First-principles data

Task: estimate the DFT-PBEsol result for Nb2RuNi (P4/mmm) (remark: without LO-TO splitting).
Answer: highest-frequency Γ mode without LO–TO splitting 260 cm^-1

Q: What does DFT-HSE06 give for chalcopyrite CdSiAs2 (I-42d) (+1% biaxial strain in the (100) plane) (remark: without LO-TO splitting)?
A: The highest-frequency Γ mode without LO–TO splitting is 390 cm^-1.

Q: What does DFT-r2SCAN give for Co3Si (P63/mmc) (remark: without LO-TO splitting)?
A: The highest-frequency Γ mode without LO–TO splitting is 373 cm^-1.

Task: estimate the DFT-r2SCAN result for CuNiGe3O8 (Cm) (-2.25% equibiaxial strain in (100), other strain components zero) (remark: without LO-TO splitting).
Answer: highest-frequency Γ mode without LO–TO splitting 781 cm^-1

Q: What does PET-OMat-S (machine-learned potential) give for SrCu4Sb2 (R-3m) (remark: without LO-TO splitting)?
A: The highest-frequency Γ mode without LO–TO splitting is 184 cm^-1.

Task: estimate the MACE-MPA-0 (machine-learned potential) result for Al5N2P2As (Imm2) (on the lattice of Ga5N2P2As) (remark: without LO-TO splitting).
Answer: highest-frequency Γ mode without LO–TO splitting 513 cm^-1

Q: What does DFT-r2SCAN give for Ni2MoWGe4Si4 (C222) (remark: without LO-TO splitting)?
A: The highest-frequency Γ mode without LO–TO splitting is 354 cm^-1.

Q: What does r²SCAN+D3(BJ) give for AuSbS2 (Pnma) (remark: without LO-TO splitting)?
A: The highest-frequency Γ mode without LO–TO splitting is 330 cm^-1.

Task: estimate the rVV10 result for Cu2CrBr6 (R-3) (remark: without LO-TO splitting).
Answer: highest-frequency Γ mode without LO–TO splitting 251 cm^-1

Q: What does vdW-DF-cx give for Nb3Rh (Fm-3m) (remark: without LO-TO splitting)?
A: The highest-frequency Γ mode without LO–TO splitting is 232 cm^-1.

Task: estimate the PET-OMat-S (machine-learned potential) result for MgSr2Al7 (P-4m2) (remark: without LO-TO splitting).
Answer: highest-frequency Γ mode without LO–TO splitting 348 cm^-1

Task: estimate the PET-OMat-S+D3(BJ) (machine-learned potential) result for ordered BCl1.5I1.5 (Pm) (remark: without LO-TO splitting).
Answer: highest-frequency Γ mode without LO–TO splitting 909 cm^-1

Task: estimate the DFT-r2SCAN result for InAlPBi (Pmc2_1) (remark: without LO-TO splitting).
Answer: highest-frequency Γ mode without LO–TO splitting 365 cm^-1

Q: What does DFT-PBEsol give for HfCu2Al (P6_3/mmc) (remark: without LO-TO splitting)?
A: The highest-frequency Γ mode without LO–TO splitting is 335 cm^-1.

Q: What does DFT-PBEsol give for MgYPt2Si2 (P-3m1) (remark: without LO-TO splitting)?
A: The highest-frequency Γ mode without LO–TO splitting is 350 cm^-1.

Q: What does DFT-HSE06 give for MnNiSi4 (P4/mmm) (remark: without LO-TO splitting)?
A: The highest-frequency Γ mode without LO–TO splitting is 540 cm^-1.

Task: estimate the MACE-MPA-0 (machine-learned potential) result for Ti3Mo2 (R-3m) (+2% biaxial strain parallel to (0001)) (remark: without LO-TO splitting).
Answer: highest-frequency Γ mode without LO–TO splitting 215 cm^-1

Task: estimate the DFT-r2SCAN result for ordered InAs0.25P0.75 (Cm) (remark: without LO-TO splitting).
Answer: highest-frequency Γ mode without LO–TO splitting 323 cm^-1

Task: estimate the optPBE-vdW result for RbHgP (P4/nmm) (remark: without LO-TO splitting).
Answer: highest-frequency Γ mode without LO–TO splitting 208 cm^-1

Task: estimate the DFT-r2SCAN result for Ag2InGaSe4 (I-4) (remark: without LO-TO splitting).
Answer: highest-frequency Γ mode without LO–TO splitting 236 cm^-1

Q: What does DFT-r2SCAN give for Ir4Ni2AlIn5 (I4/mmm) (remark: without LO-TO splitting)?
A: The highest-frequency Γ mode without LO–TO splitting is 272 cm^-1.

Q: What does HSEsol give for MgYZn2Ga (I-4m2) (in the MgYZn2Pb lattice) (remark: without LO-TO splitting)?
A: The highest-frequency Γ mode without LO–TO splitting is 233 cm^-1.

Task: estimate the DFT (LDA) result for NiAs-type NbS (P63/mmc) (-3% biaxial strain in the (10-10) plane) (remark: without LO-TO splitting).
Answer: highest-frequency Γ mode without LO–TO splitting 426 cm^-1

Q: What does rVV10 give for CrIrSe (Cmcm) (remark: without LO-TO splitting)?
A: The highest-frequency Γ mode without LO–TO splitting is 320 cm^-1.

Q: What does DFT-PBEsol give for BaSrCaFeO5 (Imm2) (at 2 GPa) (remark: without LO-TO splitting)?
A: The highest-frequency Γ mode without LO–TO splitting is 588 cm^-1.

Q: What does r²SCAN+D3(BJ) give for vanadium disulfide (R3m) (uniaxially strained by -3.6% along [1-100]) (remark: without LO-TO splitting)?
A: The highest-frequency Γ mode without LO–TO splitting is 452 cm^-1.
Experiment gives unstrained VS2 (P-3m1) a highest zone-centre phonon of 390 cm⁻¹ (powder, 5 K, far-infrared absorption in a CsI pellet).

Q: What does DFT-PBEsol give for LiBiTe2 (R-3m) (remark: without LO-TO splitting)?
A: The highest-frequency Γ mode without LO–TO splitting is 202 cm^-1.

Q: What does r²SCAN+rVV10 give for MgGeTe2 (P63mc) (remark: without LO-TO splitting)?
A: The highest-frequency Γ mode without LO–TO splitting is 281 cm^-1.

Q: What does PET-OMat-S (machine-learned potential) give for rock-salt magnesium selenide (Fm-3m) (uniaxially strained by -1% along [111]) (remark: without LO-TO splitting)?
A: The highest-frequency Γ mode without LO–TO splitting is 181 cm^-1.

Q: What does r²SCAN+D3(BJ) give for Mo2SSe2Te (Pm) (+2% biaxial strain in the (001) plane, other dimensions held) (remark: without LO-TO splitting)?
A: The highest-frequency Γ mode without LO–TO splitting is 392 cm^-1.

Q: What does DFT-PBEsol give for LaPd2Sn (R-3m) (remark: without LO-TO splitting)?
A: The highest-frequency Γ mode without LO–TO splitting is 175 cm^-1.

Task: estimate the DFT-r2SCAN result for CdHgSe2 (I-42d) (remark: without LO-TO splitting).
Answer: highest-frequency Γ mode without LO–TO splitting 185 cm^-1